compound  symmetry  case  functional  volume per atom [Å³/atom]  expt.
lonsdaleite (C)  P63/mmc  -  mBEEF  5.6  volume = 5.66 Å³/atom (diffraction)
Mg2BeCd3Se6  P3m1  -  HSE06 hybrid DFT  26.1  -
Mg3CrO6  R3  -  r2SCAN meta-GGA  9.9  -
MnAl  P4/mmm, no. 123  uniaxially strained by -1.5% along [001]  MS-PBEl  13.2  -
VSn2S4Se2  Cm, no. 8  spin-paired calculation  r2SCAN+D3(BJ)  22.8  -
Cd5Hg2Te7  R3m, no. 160  -  GGA-PBEsol  34.3  -
TiAlMo12  P2/m, no. 10  P = 12 GPa  PET-OMAD-S (machine-learned potential)  14.5  -
Li3NpS4  Fmmm  -  SevenNet-l3i5 (machine-learned potential)  18.4  -
Y2Sn3Si2  C2/m, no. 12  -  HSE06 hybrid DFT  23.4  -
TiSe3  Cmcm  -  rev-vdW-DF2  21.5  -
Na2TlCl5  I4mm, no. 107  -  PET-OMAD-S (machine-learned potential)  39.2  -
Ca3HfZrO7  I4mm  -  MACE-MPA-0 (machine-learned potential)  14.4  -